| Crystal | Symmetry | expt. | Theory | Remark | Calculated band gap [eV] |
|---|---|---|---|---|---|
| rhombohedral Cs<sub>2</sub>Ge<sub>2</sub>O<sub>3</sub> | R-3m, #166 | - | HSE06 | - | 1.88 |
| monoclinic Na<sub>3</sub>ScB<sub>2</sub>O<sub>6</sub> | P2<sub>1</sub>/c, #14 | - | r²SCAN | - | 4.44 |
| hexagonal Nb<sub>2</sub>Ba<sub>4</sub>O<sub>9</sub> | P6<sub>3</sub>/m, #176 | - | r2SCAN+rVV10 | - | 4.10 |
| tetragonal VLiO<sub>2</sub> | I4<sub>1</sub>/amd, #141 | - | r2SCAN+U | - | 1.31 |
| tetragonal Sn<sub>2</sub>CsBr<sub>5</sub> | I4/mcm, #140 | optical gap 3.3 eV (powder, diffuse reflectance) | an optimally tuned hybrid with spin-orbit coupling | - | 3.85 |
| rhombohedral ordered Mg<sub>0.5</sub>Zn<sub>0.5</sub>SnO<sub>3</sub> | R3, #146 | - | HSE06 | - | 3.92 |
| cubic caesium germanium bromide | - | - | HSE06 | - | 1.02 |
| hexagonal CsSnO<sub>4</sub>B | P-62m, #189 | - | r²SCAN | - | 2.09 |
| tetragonal Bi<sub>2</sub>Sr<sub>4</sub>O | I4/mmm, #139 | - | HSE06 | - | 1.42 |
| rhombohedral cesium trichlorostannate | R3m, #160 | CsSnCl3 (cubic perovskite, Pm-3m): band gap 2.83 eV (powder, 300 K, UV-visible diffuse reflectance) | GW (G0W0 from r2SCAN) | - | 2.50 |
| triclinic LiCu<sub>5</sub>BeBF<sub>16</sub> | P1, #1 | - | r2SCAN+rVV10 | - | 0.88 |
| tetragonal VLi<sub>2</sub>NaO<sub>4</sub> | I-42m, #121 | - | r2SCAN+rVV10 | - | 4.18 |
| trigonal AlZnAg | P-3m1, #164 | - | r²SCAN | - | 0.00 |
| monoclinic Sn<sub>17</sub>In<sub>2</sub> | C2, #5 | - | HSE06 | - | 0.74 |
| orthorhombic aluminum oxide iodide | Pca2<sub>1</sub>, #29 | - | optB86b-vdW | - | 1.70 |
| monoclinic ordered Ta<sub>0.5</sub>Nb<sub>0.5</sub>OCl<sub>2</sub> | Cm, #8 | - | HSE06 | - | 1.74 |
| hexagonal PdLa<sub>2</sub>As<sub>2</sub> | P6<sub>3</sub>/mmc, #194 | - | HSE06 | - | 0.00 |
| tetragonal NiGe<sub>3</sub>P<sub>4</sub> | I-42m, #121 | - | HSE06 | - | 0.38 |
| Ba2PtGa | Amm2 | - | PBE | - | 0.00 |
| trigonal Ca<sub>2</sub>SrSb<sub>2</sub> | P-3m1, #164 | - | HSE06 | - | 1.73 |
| triclinic W<sub>3</sub>Nb<sub>5</sub>Li<sub>5</sub>O<sub>24</sub> | P1, #1 | - | HSE06 | - | 4.32 |
| tetragonal TcZrSb | I4/mmm, #139 | - | r²SCAN | - | 0.00 |
| monoclinic RbTeO<sub>2</sub>F | Cm, #8 | - | r²SCAN | - | 3.02 |
| monoclinic BiTl<sub>2</sub>F<sub>7</sub> | Cm, #8 | - | G0W0 with spin-orbit coupling | - | 5.36 |
| hexagonal Be<sub>2</sub>Th<sub>3</sub>Ge<sub>3</sub>H | P-62m, #189 | - | r²SCAN | - | 0.00 |
| orthorhombic TlLiO | Pmmn, #59 | - | HSE06 | - | 1.36 |
| monoclinic PoTe<sub>2</sub>O<sub>6</sub> | P2<sub>1</sub>/c, #14 | - | G0W0 with spin-orbit coupling | - | 2.62 |
| monoclinic Sn<sub>2</sub>ThTl<sub>2</sub>Te<sub>5</sub> | C2/m, #12 | - | HSE06 | - | 0.98 |
| tetragonal Rh<sub>3</sub>NdP | P4mm, #99 | - | r²SCAN | 4f levels left out | 0.00 |
| orthorhombic Ga<sub>2</sub>ScN<sub>3</sub> | Cmc2<sub>1</sub>, #36 | - | HSE06 | - | 4.27 |
| rhombohedral TaZnF<sub>6</sub> | R-3m, #166 | - | HSE06 | - | 4.77 |
| tetragonal SnCa<sub>4</sub>Te<sub>5</sub> | I4/m, #87 | - | r²SCAN | - | 1.47 |